First-principles data

MgZn4O5 (space group I-4) / GGA-PBEsol / calculated smallest direct gap 1.117 eV [observed: Zn0.8Mg0.2O (alloy, Fm-3m): smallest direct gap = 4.73 eV (film, abstract says band gap)]
NbMoS4 (space group P-6m2), chlorine on the sulfur site (next to 3 Nb), 1 out of 16 / PBE+D3(BJ) / lattice parameter a 3.221 angstrom / cell length c 12.04 angstrom / doped-site bond distance d_avg, averaged over the 3 nearest neighbours 2.532 angstrom / change in average atomic volume 0.447 %
Ni2In3 (space group P-3m1), neutral missing indium atom (11-fold site), Ni-rich environment, 30 atoms per supercell / PET-OMat-S (machine-learned potential) / energy of formation 1.1 eV
Ta2O5 (tantalum(V) oxide) (space group Pmmn), (010) surface plane, thickness t = 13.1 Å / PBE0@PBE / calculated VBM–CBM gap 3.5 eV [observed: bulk Ta2O5 (orthorhombic): band gap = 4.1 eV]
1T-tin(IV) selenide, freestanding sheet, N = 4 layers / rev-vdW-DF2 / orientationally averaged effective hole mass (harmonic average) 1.189 m0
NbMoB4 (space group P6/mmm), tantalum on the niobium site, 1 out of 4 / r²SCAN (remark: doubtful: it includes the strain energy of another functional's geometry) / ΔE_sub 0.1 eV
GaIn3O6 (space group R3), neutral missing indium atom (site 1 of 3), 40-atom host supercell / GGA-PBEsol / total magnetization of the cell 3 Bohr magnetons / largest local spin magnetic moment μ_spin 0.363 Bohr magnetons
GaIn3Sb2As2 (space group Pmm2) / GGA-PBE / calculated VBM–CBM gap 0.0 eV